Experiment gives unstrained WN (P-6m2) a volume of 10.23 Å³/atom (diffraction). tungsten mononitride (WN) in P6_3/mmc (+1.5% uniaxial strain parallel to [1-100]) was studied in PBE, where its cell volume per atom equals 10.3 Å³ per atom.